crystal; space group; case; theory; remark; result; observed
pyrite-type TiO2; Pa-3; -; vdW-DF3-opt2; -; highest zone-centre vibration of the computed cell 670.4 cm⁻¹; -
CdGe2ZnO4; Pm; -; MACE-MPA-0 (machine-learned potential); -; highest zone-centre vibration of the computed cell 575.4 cm⁻¹; -
Cu2TaNbO6; C2/m; -; HSE06; -; "highest zone-centre vibration of the computed cell 938.6 cm⁻¹; energy of mixing from CuNbO3 and CuTaO3 in the C2/m structure 3.175 meV/atom"; -
WMoTe4; P-6m2; -; r²SCAN+rVV10; -; highest zone-centre vibration of the computed cell 292.6 cm⁻¹; -
LaIrGe; P4/nmm; -; PET-OMat-S (machine-learned potential); -; highest zone-centre vibration of the computed cell 209.6 cm⁻¹; -
ZnGa2STe2Se; P1; -; r2SCAN; -; "highest zone-centre vibration of the computed cell 318.0 cm⁻¹; energy of mixing from ZnGa2SSe3 and ZnGa2STe3 in the P1 structure 13.71 meV/atom"; -
Cs2RbBr3F6; C2/m; -; PET-MAD-S 1.6 (machine-learned potential); -; "highest zone-centre vibration of the computed cell 476.9 cm⁻¹; energy of mixing from RbBrF2 and CsBrF2 in the R-3m structure 0.618 meV/atom"; -
fcc Y; -; -; PBEsol; -; "highest zone-centre vibration of the computed cell 136.8 cm⁻¹; Poisson's ratio (Hill average) 0.255; longitudinal speed of sound in a polycrystal 3.935 km/s; transverse speed of sound in a polycrystal 2.257 km/s; elastic Debye temperature 238.2 K"; "Y (P63/mmc): longitudinal speed of sound = 4.38 km/s, transverse speed of sound = 2.52 km/s; Y (hcp, P63/mmc): Poisson's ratio = 0.246; Y (α, P63/mmc): Debye temperature = 244.4 K (calorimetric, at 0 K)"
H3SI; R3m; -; r²SCAN+D3(BJ); doubtful: it relaxed to a cell whose proportions differ from the given one's by over 8%; highest zone-centre vibration of the computed cell 2212 cm⁻¹; -
Ba2Ca4SeS5; C2/m; -; PBEsol; -; "highest zone-centre vibration of the computed cell 269.1 cm⁻¹; hole mass (harmonic mean over directions) 0.465 m_e"; -
SrH2SeS; P3m1; -; PET-MAD-S 1.6+D3(BJ) (machine-learned potential); -; "highest zone-centre vibration of the computed cell 2714 cm⁻¹; energy of mixing from SrH2S2 and SrH2Se2 in the P-3m1 structure 2.688 meV/atom"; -
BaPtTe; I4_1md; -; r2SCAN; -; highest zone-centre vibration of the computed cell 162.8 cm⁻¹; -
PbCd2Se2S; Cm; -; PBEsol; -; highest zone-centre vibration of the computed cell 272.2 cm⁻¹; -
ZnCd3Sb8; P1; -; HSE06; -; "highest zone-centre vibration of the computed cell 191.6 cm⁻¹; energy of mixing from ZnSb2 and CdSb2 in the Pna21 structure 4.898 meV/atom"; -
SnPbS2; P-3m1; -; PET-MAD-S 1.6 (machine-learned potential); -; highest zone-centre vibration of the computed cell 219.2 cm⁻¹; -
HgBr2; Cmc2_1; -; PET-MAD-S 1.6+D3(BJ) (machine-learned potential); -; highest zone-centre vibration of the computed cell 237.6 cm⁻¹; -
ScAlN2; Cmmm; -; HISS; -; highest zone-centre vibration of the computed cell 826.7 cm⁻¹; -
Ca6HfO8; Fm-3m; -; r2SCAN; -; highest zone-centre vibration of the computed cell 617.6 cm⁻¹; -
Ca2ZnHgAs2; Cm; -; PET-MAD-S 1.6+D3(BJ) (machine-learned potential); -; "highest zone-centre vibration of the computed cell 219.2 cm⁻¹; energy of mixing from CaZnAs and CaHgAs in the C2/m structure -29.48 meV/atom"; -
Ni2AgAl3; P2/m; -; PET-OMat-S (machine-learned potential); -; highest zone-centre vibration of the computed cell 338.7 cm⁻¹; -
TiMo3; Immm; -; PET-MAD-S 1.6 (machine-learned potential); -; highest zone-centre vibration of the computed cell 271.0 cm⁻¹; -
AlGa3SnSb2Te; Cm; -; PBEsol; -; "highest zone-centre vibration of the computed cell 316.2 cm⁻¹; energy of mixing from Ga4SnSb2Te and Al4SnSb2Te in the I-42m structure 1.154 meV/atom"; -
delta-TiCu; -; -; MACE-MPA-0 (machine-learned potential); -; highest zone-centre vibration of the computed cell 259.3 cm⁻¹; -
RbFeS2; C2/c; at the lattice parameters of RbFeSe2; PBEsol; -; "highest zone-centre vibration of the computed cell 375.2 cm⁻¹; largest spin moment on one atom 2.760 μB"; -